{"compound": "CaWO4", "space_group": "I41/a", "method": "HSE06+BSE", "lowest direct exciton binding energy [eV]": 1.499, "lowest dipole-allowed exciton energy [eV]": 4.648, "RI at 589 nm (incl. excitons)": 2.018, "observed": "refractive index 1.92 (scheelite, at 589 nm, mean index)"}
{"compound": "Fe6TlGe", "space_group": "P4/mmm", "method": "HSE06", "theoretical band gap [eV]": 0.0}
{"compound": "cubic Cu₇Ge", "space_group": "Fm-3m, cubic", "method": "WC", "ΔE_f [eV atom⁻¹]": 0.0}
{"compound": "monoclinic Ba₃In₂As₂P₂", "space_group": "C2, monoclinic", "method": "r2SCAN+D4", "volume [Å^3/atom]": 31}
{"compound": "CeSnO4", "space_group": "P4/mmm", "system": "-3% biaxial strain in the (001) plane", "method": "HSE06", "out-of-plane strain normal to (001) [%]": 1.465}
{"compound": "cubic Zr₃InC", "space_group": "Pm-3m, cubic", "method": "HSE03", "D(E) averaged from about 0.2 eV below to about 0.2 eV above E_F [states/eV per atom]": 0.412, "Voigt–Reuss–Hill shear modulus [GPa]": 84.07, "VRH Young's modulus [GPa]": 210.9, "C11 [GPa]": 282.0, "C12 [GPa]": 73.44, "C44 [GPa]": 72.76}
{"compound": "triclinic NaLa₂TaS₄O₂", "space_group": "P1, triclinic", "method": "DD-r2SCANH", "theoretical band gap [eV]": 2.9}
{"compound": "orthorhombic WBiO₄", "space_group": "Pnc2, orthorhombic", "method": "PBEsol", "volume [Å^3/atom]": 14}
{"compound": "SnO2", "space_group": "Fddd", "method": "r2SCAN", "compression modulus [GPa]": 165, "observed": "SnO2 (rutile, P42/mnm): bulk modulus 211.73 GPa (298 K, isothermal, Hill average from single-crystal constants, ultrasonic pulse)"}
{"compound": "monoclinic NbOFBr₂", "space_group": "C2, monoclinic", "method": "rVV10", "lowest Γ-point phonon frequency excluding acoustic modes (imaginary reported as negative) [cm-1]": 44.38}
{"compound": "cubic Be₃HgTe₄", "space_group": "P-43m, cubic", "method": "HSE06", "remark": "without LO-TO splitting", "highest optical phonon frequency at Γ [cm-1]": 478}
{"compound": "rhombohedral CaAl₂P₂", "space_group": "R-3m, rhombohedral", "method": "PET-OMAD-S (machine-learned potential)", "volume [Å^3/atom]": 21}
{"compound": "tetragonal LaY₂Cd", "space_group": "P4/mmm, tetragonal", "method": "PET-MAD-S 1.6 (machine-learned potential)", "C44 [GPa]": 32.07, "isotropic Poisson ratio (VRH)": 0.290, "longitudinal wave speed c_L in a polycrystal [km s⁻¹]": 3.470, "speed of sound (shear waves, polycrystal) [km s⁻¹]": 1.887, "θ_D from elastic constants [K]": 199.8}
{"compound": "Ba2BiInS5", "space_group": "Cmc21", "method": "PBEsol", "volume [Å^3/atom]": 26, "observed": "volume 27.36 Å³/atom (293 K, diffraction)"}
{"compound": "orthorhombic ScInCdSe₃", "space_group": "Cmcm, orthorhombic", "method": "PBEsol", "ΔE_f [eV atom⁻¹]": -0.9}
{"compound": "rhombohedral Cu₃Sn₂Pb", "space_group": "R32, rhombohedral", "method": "r2SCAN", "volume [Å^3/atom]": 19}
{"compound": "monoclinic ordered PbSnSe₀.₅STe₀.₅", "space_group": "Cm, monoclinic", "method": "HSE06", "ΔE_f [eV atom⁻¹]": -0.4}
{"compound": "tetragonal RbLiCaTe₂", "space_group": "I-4m2, tetragonal", "method": "PBEsol", "ΔE_f [eV atom⁻¹]": -1.2}
{"compound": "tetragonal Ti₂N₂O", "space_group": "I4/mmm, tetragonal", "method": "PBEsol", "compression modulus [GPa]": 180}
{"compound": "hexagonal hafnium monosilicide (HfSi)", "space_group": "P6₃/mmc, hexagonal", "method": "PET-OMAD-S (machine-learned potential)", "ΔE_f [eV atom⁻¹]": -0.1, "observed": "HfSi (Pnma): formation enthalpy -142 kJ/mol (298 K)"}
{"compound": "orthorhombic B₂NP", "space_group": "Pmn2₁, orthorhombic", "method": "GFN1-xTB (tight binding)", "remark": "doubtful", "m_e* [m_0]": 1.65}
{"compound": "Ba2Nb2O7", "space_group": "C2/m", "method": "LDA", "directional harmonic mean hole mass ⟨1/m_h*⟩⁻¹ [m_0]": 2.440}
{"compound": "Ca2Zn3CdGa2Al2", "space_group": "C2", "method": "PBEsol", "ΔE_f [eV atom⁻¹]": -0.3}
{"compound": "cubic Si₄C₃Ge", "space_group": "P-43m, cubic", "system": "pressurized to 16 GPa", "method": "MACE-MPA-0 (machine-learned potential)", "volume [Å^3/atom]": 12}